At the DFT-r2SCAN level, the (10-14) surface of intermetallic ScTi4Co3Pd12 [#160] shows a γ_surf of 1.92 J m-2.

According to DFT-r2SCAN, ZnTa2N4 [Pmn21] has a net magnetic moment μ of 0.00 μB/atom.

At the r2SCAN+rVV10 level, rock-salt YAs [Fm-3m] shows a volume of 24.4 Å³ per atom. In experiments on it, the volume is 24.21 Å³/atom (diffraction).

At the r2SCAN+U level, CaCoTeO5 [C2/c] shows a computed direct band gap of 1.94 eV.

According to DFT-r2SCAN, TiHfLa3LiO9 [#2] has a net magnetic moment μ of 0.00 μB/atom.

At the r2SCAN+rVV10 level, ordered NiTe0.5S0.5 [#12] shows a volume of 17.1 Å³ per atom.

According to r2SCAN+rVV10, SbSiTe4 [#147] has a volume of 33.8 Å³ per atom.

According to r2SCAN+rVV10, intermetallic CoBi3 [#13] (non-spin-polarized) has a volume of 27.6 Å³ per atom.

At the DFT-HSE06 level, lanthanum yttrium iridium oxide (LaYIrO5) [#12] (remark: the magnetic order is undecided) shows a largest atomic magnetic moment of 0.48 Bohr magnetons, a magnetization of 0.10 T and an energy change from FM to the most stable non-FM ordering of -1 meV per magnetic atom.

At the r2SCAN+U level, AuV3O6 [Cmc21] shows an enthalpy of formation of -2.18 eV atom⁻¹.

According to DFT-r2SCAN, AuGeNbO5 [#2] has an enthalpy of formation of -1.83 eV atom⁻¹.

According to r2SCAN+U, the (001) surface of lanthanum chromium oxide (La6Cr6O17) [#5] (remark: may be polar) has a γ_surf of 1.74 J m-2.

According to DFT-HSE06, ordered Cd0.2Zn0.8Te [#119] has a computed direct band gap of 2.01 eV.

According to DFT-r2SCAN, vanadium oxide (V3O4) [#214] has a largest atomic magnetic moment of 1.64 Bohr magnetons, a magnetization of 0.00 T and an energy change from FM to the most stable non-FM ordering of -101 meV per magnetic atom.

According to r2SCAN+U, FeRbSiO4 [#159] has a computed band-gap energy of 3.46 eV.

According to r2SCAN+rVV10, Te2SO3 [#4] has a ρ of 4.77 g cm⁻³, an energy relative to competing phases of 46 meV atom⁻¹ and an atomization energy per atom of 3.63 eV atom⁻¹.